Simulation summary

At the PBEsol level, Fe3CoPt3Ni5 [Pmm2] (+3% biaxial strain in the (001) plane) shows a density of states within about 0.4 eV of the Fermi energy of 0.922 states/eV per atom, a spin polarization around the Fermi energy of -53.93 %, a largest atomic spin magnetic moment of 2.969 μB, a strain energy per atom of 18.56 meV atom⁻¹ and a direction-averaged in-plane stress σ_ip (positive for tension) of 7.620 GPa.
According to PBE, rhombohedral MnFe2Si [R-3m] ((11-20) plane strained biaxially by -3%) (remark: doubtful) has a density of states within about 0.4 eV of the Fermi energy of 0.732 states/eV per atom, a largest atomic spin magnetic moment of 2.464 μB, a strain energy per atom of 31.83 meV atom⁻¹ and a direction-averaged in-plane stress σ_ip (positive for tension) of -16.44 GPa.
Experiment gives LaFeO3 (Pnma) an ordered moment of 3.9 μB (orthorhombic perovskite, for Fe). According to PBEsol, orthorhombic lanthanum ferrite (LaFeO3) [Pnma] has a density of states within about 0.4 eV of the Fermi energy of 0.534 states/eV per atom, a spin polarization around the Fermi energy of -62.17 % and a largest atomic spin magnetic moment of 2.562 μB.
According to r2SCAN, orthorhombic Ta3SbSe10 [Pmm2] has a density of states within about 0.4 eV of the Fermi energy of 0.427 states/eV per atom.
At the PBE level, α-pentatantalum trisilicide [I4/mcm] ((110) plane strained biaxially by -0.5%) shows a density of states within about 0.4 eV of the Fermi energy of 0.363 states/eV per atom.
According to r2SCAN, Co3NiSi8 [C2/m] (+1.5% biaxial strain in the (100) plane) has a density of states within about 0.4 eV of the Fermi energy of 0.257 states/eV per atom, a strain energy per atom of 6.839 meV atom⁻¹ and a direction-averaged in-plane stress σ_ip (positive for tension) of 5.670 GPa.
At the LDA level, MnCd [Pm-3m] shows a density of states within about 0.4 eV of the Fermi energy of 0.716 states/eV per atom and a largest atomic spin magnetic moment of 3.201 μB.
At the PBE level, TaSTe [F-43m] (on the lattice of ReSTe) (remark: doubtful) shows a density of states within about 0.4 eV of the Fermi energy of 0.654 states/eV per atom.
At the PBEsol level, monoclinic HfTi2N3 [C2/m] (+3% equibiaxial strain in (001), other strain components zero) shows a density of states within about 0.4 eV of the Fermi energy of 0.412 states/eV per atom, a strain energy per atom of 34.62 meV atom⁻¹ and a direction-averaged in-plane stress σ_ip (positive for tension) of 17.36 GPa.
According to SCAN, orthorhombic TiNb3O8 [Immm] has a density of states within about 0.4 eV of the Fermi energy of 0.346 states/eV per atom.
At the GFN1-xTB (tight binding) level, trigonal TaWMo2Se8 [P3m1] (+2% equibiaxial strain in (0001), other strain components zero) shows a density of states within about 0.4 eV of the Fermi energy of 0.285 states/eV per atom, a strain energy per atom of 8.178 meV atom⁻¹ and a direction-averaged in-plane stress σ_ip (positive for tension) of 3.222 GPa.
At the PBE level, orthorhombic sulfur (S) [Pmma] shows a density of states within about 0.4 eV of the Fermi energy of 0.477 states/eV per atom.
At the PBE level, monoclinic Li2Pt7Pd7 [Cm] (+1.6% equibiaxial strain in (010), other strain components zero) shows a density of states within about 0.4 eV of the Fermi energy of 1.124 states/eV per atom, a strain energy per atom of 8.488 meV atom⁻¹ and a direction-averaged in-plane stress σ_ip (positive for tension) of 6.067 GPa.
According to rev-vdW-DF2, monoclinic As4SeS [Pc] (2 GPa) has a density of states within about 0.4 eV of the Fermi energy of 0.378 states/eV per atom.
At the PBEsol level, GdS [Fm-3m] (+3% biaxial strain in the (11-20) plane) (remark: doubtful) shows a density of states within about 0.4 eV of the Fermi energy of 0.977 states/eV per atom.
At the PBE level, monoclinic ZrTa2Mo3C6 [P2/m] ((001) plane strained biaxially by +2.4%) shows a density of states within about 0.4 eV of the Fermi energy of 0.441 states/eV per atom.
According to r²SCAN+rVV10, trigonal Lu2Bi2AsCl [P3m1] has a density of states within about 0.4 eV of the Fermi energy of 0.595 states/eV per atom.
At the LDA level, Ti3AgS3 [P63/mmc] shows a density of states within about 0.4 eV of the Fermi energy of 0.883 states/eV per atom.
According to BLYP, tetragonal VTaO4 [I41md] has a density of states within about 0.4 eV of the Fermi energy of 0.352 states/eV per atom, a spin polarization around the Fermi energy of 99.68 % and a largest atomic spin magnetic moment of 1.475 μB.
According to rSCAN, trigonal Au4InAgSn6 [P3m1] has a density of states within about 0.4 eV of the Fermi energy of 0.407 states/eV per atom.
At the PBEsol level, monoclinic Ti4Nb4C5 [Cm] shows a density of states within about 0.4 eV of the Fermi energy of 0.472 states/eV per atom.
At the PBEsol+SOC level, cubic La3Pt3Sb4 [I-43d] shows a density of states within about 0.4 eV of the Fermi energy of 0.787 states/eV per atom.
According to r2SCAN, orthorhombic indium bismuthide (InBi) [Pmmn] has a density of states within about 0.4 eV of the Fermi energy of 0.444 states/eV per atom, a modulus of rigidity (Hill average) of 15.10 GPa, a VRH Young's modulus of 40.94 GPa, a Poisson's ratio from the Hill-averaged bulk and shear moduli of 0.355, a longitudinal acoustic velocity (polycrystalline average) of 2.738 km s⁻¹ and a transverse sound velocity v_t of the polycrystalline aggregate of 1.296 km s⁻¹.
According to WC, orthorhombic dinickel germanide (Ni2Ge) [Pnma] has a density of states within about 0.4 eV of the Fermi energy of 0.487 states/eV per atom.